Simulation summary

Crystal  Symmetry  Case  Functional  Result  experiment
HfNbCN  P-6m2  B substituting for C, 1 in 8  PBEsol  unit-cell edge length a 3.111 Å; lattice constant c 10.77 Å; avg. dopant–NN distance (6 neighbors) 2.252 Å; lattice volume change on a per-atom basis 0.667 %  -
Cu3Ti-type Cu3Sn  -  -  LDA  unit-cell edge length a 4.208 Å; cell parameter along the b axis 5.386 Å; lattice constant c 4.734 Å; density ρ 9.574 g/cm³; avg. NN distance r_NN 2.566 Å; minimum interatomic distance 2.533 Å  a = 4.32, b = 5.49, c = 4.74 Å (diffraction, on the paper's own axes), density = 8.9 g/cm³ (orthorhombic Cu3Ti type)
Ga5AlN6  Cm  -  PBEsol  unit-cell edge length a 16.46 Å; cell parameter along the b axis 3.170 Å; lattice constant c 5.155 Å  -
Li2ScAg2  C2/m, #12  -  PBEsol  unit-cell edge length a 9.041 Å; cell parameter along the b axis 4.086 Å; lattice constant c 6.287 Å; density ρ 5.461 g/cm³; avg. NN distance r_NN 2.702 Å; β (conventional cell) 134.0 degrees  -
ScIn3N4  Pm, #6  C_N (site 3 of 4), 6.25% C substitution  r2SCAN  unit-cell edge length a 5.689 Å; cell parameter along the b axis 3.522 Å; lattice constant c 6.169 Å; avg. dopant–NN distance (4 neighbors) 2.198 Å; lattice volume change on a per-atom basis 0.679 %  -
Ti3VSi2Ge2  Pmmm  -  r2SCAN  unit-cell edge length a 3.579 Å; cell parameter along the b axis 4.440 Å; lattice constant c 7.459 Å  -
half-Heusler ScNiSb  F-43m  Ge substituting for Sb, 1 in 8  PBE  unit-cell edge length a 6.091 Å; avg. dopant–NN distance (4 neighbors) 2.600 Å; lattice volume change on a per-atom basis -1.207 %  -
tetragonal LaC2  I4/mmm, #139  -  r2SCAN  unit-cell edge length a 3.950 Å; lattice constant c 6.572 Å  a = 3.95, c = 6.585 Å (body-centred tetragonal)
AuBe  P2_13, #198  In_Au, 25% In substitution  PBEsol  unit-cell edge length a 4.740 Å; avg. dopant–NN distance (7 neighbors) 2.618 Å  -
SnGe2Si5  P3m1, #156  Al_Ge (next to 1 Ge and 3 Si), 1 out of 8  r2SCAN  unit-cell edge length a 3.958 Å; lattice constant c 13.20 Å; avg. dopant–NN distance (4 neighbors) 2.420 Å; lattice volume change on a per-atom basis 0.292 %  -
Mg4Ag5Cd  P4/mmm, #123  In_Mg (site 1 of 2), 25% In substitution  r2SCAN  unit-cell edge length a 3.389 Å; lattice constant c 16.16 Å; avg. dopant–NN distance (8 neighbors) 2.970 Å; lattice volume change on a per-atom basis 2.571 %  -
Mg12Zn12S11ClSe12  P3m1, #156  -  PBE  unit-cell edge length a 8.133 Å; lattice constant c 19.91 Å  -
TaWN2  Pmm2  O substituting for N (site 2 of 6), 8.33% O  PBEsol  unit-cell edge length a 2.887 Å; cell parameter along the b axis 2.878 Å; lattice constant c 14.97 Å; avg. dopant–NN distance (6 neighbors) 2.232 Å; lattice volume change on a per-atom basis 0.249 %  -
ZnCdTe2  P-4m2, #115  -  r2SCAN  unit-cell edge length a 4.462 Å; lattice constant c 6.386 Å  -
MgZn3O4  I-42m, #121  Ga_Zn (site 2 of 2), 1 out of 12  PBE  unit-cell edge length a 4.633 Å; lattice constant c 9.256 Å; avg. dopant–NN distance (4 neighbors) 1.916 Å; lattice volume change on a per-atom basis 0.719 %  -
InCu3O2  R-3m, #166  N_O, 1 out of 8  PBEsol  unit-cell edge length a 5.723 Å; lattice constant c 9.662 Å; avg. dopant–NN distance (3 neighbors) 1.816 Å; lattice volume change on a per-atom basis -1.406 %  -
LiPdGaCl6  P-31c, #163  Si_Ga, 1 out of 4  PBEsol  unit-cell edge length a 6.078 Å; lattice constant c 10.96 Å; avg. dopant–NN distance (6 neighbors) 2.240 Å; lattice volume change on a per-atom basis -0.189 %  -
Pt2Al3  P-3m1, #164  Pd_Pt, 1 out of 12  PBEsol  unit-cell edge length a 4.200 Å; lattice constant c 5.190 Å; avg. dopant–NN distance (11 neighbors) 2.691 Å; lattice volume change on a per-atom basis -0.039 %  -
Ge5Si7  Cm  Al substituting for Si (site 2 of 7), 4.76% Al  PBEsol  unit-cell edge length a 13.01 Å; cell parameter along the b axis 3.920 Å; lattice constant c 11.13 Å; avg. dopant–NN distance (4 neighbors) 2.439 Å; lattice volume change on a per-atom basis 0.669 %  -
GeSiN2O  Cc  -  PBEsol  unit-cell edge length a 9.145 Å; cell parameter along the b axis 5.649 Å; lattice constant c 4.992 Å; density ρ 3.728 g/cm³; avg. NN distance r_NN 1.699 Å; β (conventional cell) 90.73 degrees  -
Cu2AlGaSe4  I-4  Te substituting for Se, 1 in 16  PBE  unit-cell edge length a 5.692 Å; lattice constant c 11.25 Å; avg. dopant–NN distance (4 neighbors) 2.586 Å; lattice volume change on a per-atom basis 1.508 %  -
Li3MnO2F2  Cmmm, #65  Pt_Mn, 1 out of 4  PBEsol  unit-cell edge length a 5.653 Å; cell parameter along the b axis 9.082 Å; lattice constant c 2.796 Å; avg. dopant–NN distance (4 neighbors) 1.998 Å; lattice volume change on a per-atom basis 3.792 %  -
NbGa3  I4/mmm, #139  -  PBEsol  unit-cell edge length a 3.773 Å; lattice constant c 8.677 Å  a = 3.803 Å
GeHfO4  F-43m  Ga substituting for Hf, 1 in 4  PBEsol  unit-cell edge length a 8.183 Å; avg. dopant–NN distance (4 neighbors) 1.831 Å; lattice volume change on a per-atom basis -9.707 %  -